First-principles data

rhombohedral InAgLi4Ge2 [R-3m, No. 166] was studied in DFT (PBEsol), where its lattice constant a equals 4.444 Å, its lattice constant c equals 21.86 Å, its density equals 5.273 g/cm³ and its mean distance to the nearest neighbour equals 2.668 Å.
As measured, Cu (Fm-3m) has a density of 8940 kg/m³, or 8.94 g/cm³ (annealed). Within DFT (PBEsol), tetragonal copper [I4/mmm, No. 139] is found to have a lattice constant a of 2.896 Å, a lattice constant c of 2.743 Å, a density of 9.171 g/cm³ and a mean distance to the nearest neighbour of 2.465 Å.
monoclinic TiSiC2 [Cm, No. 8] was studied in DFT (PBE), where its lattice constant a equals 36.86 Å, its lattice constant b equals 3.209 Å, its lattice constant c equals 5.607 Å, its density equals 3.507 g/cm³, its mean distance to the nearest neighbour equals 1.931 Å and its β of the conventional cell equals 92.61 °.
When unstrained Ir (Fm-3m) is measured, the density is 22.4 g/cm³ (298 K, rounded value). When unstrained Ir (fcc, Fm-3m) is measured, a = 3.839 Å (293 K). Within DFT (PBE), fcc iridium (biaxial ε_∥ = -0.75%, (111) plane) is found to have a lattice constant a of 3.856 Å, a density of 22.26 g/cm³, a mean distance to the nearest neighbour of 2.716 Å, a shortest distance from Ir to its first shell of neighbours of 2.716 Å, a longest distance from Ir to its first shell of neighbours of 2.738 Å and a strain normal to the (111) plane of 0.415 %.
In experiments on InCo2Fe (Fm-3m), a = 5.716 Å (diffraction). Within DFT (PBEsol), full-Heusler InCo2Fe is found to have a lattice constant a of 5.890 Å, a density of 9.381 g/cm³ and a mean distance to the nearest neighbour of 2.550 Å.
Within DFT (PBE), monoclinic Sn2Cu2Au3Ag [Pm, No. 6] is found to have a lattice constant a of 5.509 Å, a lattice constant b of 4.253 Å, a lattice constant c of 6.527 Å, a density of 11.80 g/cm³, a mean distance to the nearest neighbour of 2.718 Å and a β of the conventional cell of 101.8 °.
Within DFT (PBE), cubic CdNi6La12 [Im-3, No. 204] is found to have a lattice constant a of 10.22 Å.
Within DFT (PBEsol), Ga2AlP2Sb [Imm2] is found to have a lattice constant a of 4.011 Å, a lattice constant b of 4.013 Å, a lattice constant c of 17.03 Å, a density of 4.244 g/cm³, a mean distance to the nearest neighbour of 2.425 Å and a shortest distance from Ga to its first shell of neighbours of 2.393 Å.
Nb3TiO8 [C2/m] (-4.5% biaxial strain in the (001) plane) was studied in DFT (PBE), where its lattice constant a equals 9.277 Å, its lattice constant b equals 5.686 Å, its lattice constant c equals 5.102 Å, its density equals 5.609 g/cm³, its mean distance to the nearest neighbour equals 2.007 Å and its shortest distance from Ti to its first shell of neighbours equals 1.998 Å.
monoclinic InSc6YN8 [C2/m, No. 12] (uniaxial strain ∥ [001]: +1.6%) was studied in DFT (PBE), where its lattice constant a equals 10.29 Å, its lattice constant b equals 4.593 Å, its lattice constant c equals 9.306 Å, its density equals 4.959 g/cm³, its mean distance to the nearest neighbour equals 2.255 Å and its shortest distance from N to its first shell of neighbours equals 2.211 Å.
Within DFT (PBE), tetragonal Ni3Co3Mn2 [P-4m2, No. 115] is found to have a lattice constant a of 3.563 Å, a lattice constant c of 6.983 Å, a density of 8.665 g/cm³ and a mean distance to the nearest neighbour of 2.484 Å.
Within DFT (PBEsol), monoclinic ordered PbS0.5Te0.5 [C2/m, No. 12] (uniaxial strain ∥ [001]: +1.5%) is found to have a lattice constant a of 7.467 Å, a lattice constant b of 13.18 Å, a lattice constant c of 7.659 Å, a density of 8.053 g/cm³, a mean distance to the nearest neighbour of 2.989 Å and a shortest distance from S to its first shell of neighbours of 2.910 Å.
GeBiGaS4 [I-4m2] was studied in DFT (PBE), where its lattice constant a equals 5.470 Å, its lattice constant c equals 10.50 Å, its density equals 5.068 g/cm³, its mean distance to the nearest neighbour equals 2.581 Å and its longest distance from S to its first shell of neighbours equals 2.737 Å.
monoclinic ordered CdS0.5Se0.5 [Cm, No. 8] was studied in DFT (r2SCAN), where its lattice constant a equals 15.70 Å, its lattice constant b equals 4.255 Å, its lattice constant c equals 10.11 Å, its density equals 5.135 g/cm³, its mean distance to the nearest neighbour equals 2.577 Å and its β of the conventional cell equals 105.3 °.
Al5PAs4 [R3m] (-1% biaxial strain in the (0001) plane) was studied in DFT (PBEsol), where its lattice constant a equals 3.947 Å, its lattice constant c equals 49.10 Å, its density equals 3.501 g/cm³, its mean distance to the nearest neighbour equals 2.418 Å, its shortest distance from As to its first shell of neighbours equals 2.434 Å and its longest distance from As to its first shell of neighbours equals 2.457 Å.
Within DFT (PBE), hexagonal WSiC2 [P63mc, No. 186] (uniaxial strain ∥ [0001]: -1.5%) is found to have a lattice constant a of 3.118 Å, a lattice constant c of 11.12 Å, a density of 8.373 g/cm³, a mean distance to the nearest neighbour of 1.936 Å, a shortest distance from Si to its first shell of neighbours of 1.883 Å and a longest distance from Si to its first shell of neighbours of 1.940 Å.